## WMoSe4, 2D slab, -1% biaxial strain in its plane
HSE results
electron affinity: 3.54 eV

## rhombohedral Sb (space group R-3m), +1.5% uniaxial strain along [0001]
GGA-PBE results
remark: doubtful: the k-mesh, or the interpolation on it, may be too coarse
electronic DOS in a window of about ±0.2 eV centered on the Fermi energy: 0.071 states/eV per atom

## Cd6S3Se2Te (space group No. 8), -1% uniaxial strain along [001]
GGA-PBEsol results
remark: doubtful: the differences between the cells may be largely numerical noise or rounding
CBM effective mass: 0.08 m0

## rutile GeO2 (space group P42/mnm), -1% biaxial strain in the (001) plane
GW (G0W0@PBEsol) results
calculated band-gap energy: 3.81 eV
observed: unstrained GeO2 (rutile, P42/mnm): band gap = 4.68 eV (10 K, optical absorption)

## Pb2HfZrO6 (space group No. 123)
HSE results
calculated band-gap energy: 3.49 eV

## SrCaTi2O6 (space group No. 121)
DFT-LDA results
ΔHf: -3.59 eV/atom

## CuZnO2 (space group No. 156)
GGA-PBE results
cell volume per atom: 12.0 Å^3/atom

## YAl2N3 (space group No. 36), +2% uniaxial strain along [010]
DFT-LDA results
mh* (harmonic average over directions): 1.385 m0
E_strain: 2.568 meV per atom
uniaxial stress (tension positive): 3.486 GPa

## TaMo3S8 (space group Imm2), -1% uniaxial strain along [001]
vdW-DF results
E_strain: 1.065 meV per atom
uniaxial stress (tension positive): -1.694 GPa

## In3P2As (space group P3m1), +1.5% biaxial strain in the (0001) plane, other dimensions held
PET-OMat-S+D3(BJ) (machine-learned potential) results
E_strain: 5.212 meV per atom
average in-plane normal stress (+ tensile, − compressive): 2.038 GPa

## Cs4GaVAs4 (space group No. 23), -3.6% biaxial strain in the (010) plane, other dimensions held
GGA-PBEsol results
remark: doubtful: the gap is so narrow that the bands may be crossed or inverted
calculated band-gap energy: 0.04 eV

## Sb4Si3O12 (space group No. 220)
r2SCAN0 results
calculated minimum vertical band gap: 6.354 eV

## YNbC2 (space group R-3m)
PET-OMat-S (machine-learned potential) results
softest optical mode frequency at q = 0 (negative if unstable): 134.9 cm^-1

## In2GaAlO6 (space group No. 187), at 2 GPa
SevenNet-l3i5 (machine-learned potential) results
cell volume per atom: 11.5 Å^3/atom

## cubic perovskite PbGeO3, +2% uniaxial strain along [001]
GGA-PBEsol results
E_strain: 2.627 meV per atom

## Ta2O5 (space group No. 59), at 3 GPa
GGA-PBE results
remark: without LO-TO splitting
top zone-centre optical mode: 996 cm^-1

## Hf4ZrN5 (space group R-3m)
PET-MAD-S 1.6 (machine-learned potential) results
cell volume per atom: 11.7 Å^3/atom

## LaScIn2O6 (space group R32)
MACE-MPA-0 (machine-learned potential) results
ΔHf: -2.52 eV/atom

## MgCdI4, 2D slab
PET-OMAD-S (machine-learned potential) results
remark: without LO-TO splitting
top zone-centre optical mode: 237 cm^-1

## NaMn3O6F (space group No. 148)
PBE+U results
length of lattice vector a: 8.901 Å
unit cell dimension c: 10.29 Å

## ZrMoN2 (space group No. 166)
PET-MAD-S 1.6 (machine-learned potential) results
elastic constant C44: 172.1 GPa
Poisson's ratio from the Hill-averaged bulk and shear moduli: 0.359
polycrystalline longitudinal elastic wave velocity vl: 6.589 km s⁻¹
shear sound speed (polycrystalline): 3.088 km s⁻¹
Debye temperature (elastic): 464.6 K

## zinc-blende SnGe
optB86b-vdW results
cell volume per atom: 29.2 Å^3/atom

## Cs2Ba2Cl3Br3 (space group No. 25)
GGA-PBEsol results
CBM effective mass: 0.43 m0

## In3La (space group No. 221)
PET-OMAD-S (machine-learned potential) results
Voigt–Reuss–Hill shear modulus: 27.27 GPa
aggregate Young's modulus Y (VRH): 70.72 GPa
elastic constant C11: 89.22 GPa
elastic constant C12: 42.60 GPa
elastic constant C13: 42.49 GPa
elastic constant C33: 88.43 GPa